Computed values

compound  space group  system  functional  remark  result  observed
ordered Sn$_{0.375}$Si$_{0.125}$Ge$_{0.5}$  P3m1, trigonal  (0001) in-plane biaxial strain of +0.5%  GFN1-xTB (tight binding)  -  volume 27 Å³/atom  -
GeF$_2$  P2$_1$2$_1$2$_1$, orthorhombic  -4.5% biaxial (100) strain at constant perpendicular cell length  LDA  -  reciprocal of the direction-averaged inverse hole effective mass 6.267 m0; elastic strain energy 15.84 meV per atom; ⟨σ$_∥$⟩ (tension positive) -4.692 GPa  -
ordered Ta$_{0.4}$Nb$_{0.6}$N  R-3m, rhombohedral  at p = 20 GPa  PBE  -  calculated electronic band gap 0.0 eV  -
Na$_2$Cu$_4$S$_3$  C2/m, monoclinic  (010) in-plane biaxial strain of -2.4%  SevenNet-0 (machine-learned potential)  -  volume 16 Å³/atom  unstrained Na2Cu4S3 (C2/m): volume 16.50 Å³/atom (diffraction)
IrCo3  P-6m2  -2% biaxial strain in the (0001) plane  PET-OMat-S (machine-learned potential)  -  elastic strain energy 14.63 meV per atom; ⟨σ$_∥$⟩ (tension positive) -10.17 GPa  -
GaZnAlO$_4$  R3m, rhombohedral  same cell size and shape as ScZnAlO$_4$  PET-MAD-S 1.6 (machine-learned potential)  without LO-TO splitting  highest Γ-point phonon frequency 622 cm^-1  -
A15 Mo$_3$Al  Pm-3n, cubic  -  LDA  -  DOS at E$_F$ 0.435 states/eV per atom  -
Na$_2$FeVO$_4$  C2/m, monoclinic  -  PBE  -  total magnetic moment per atom 0.6 μB/atom  -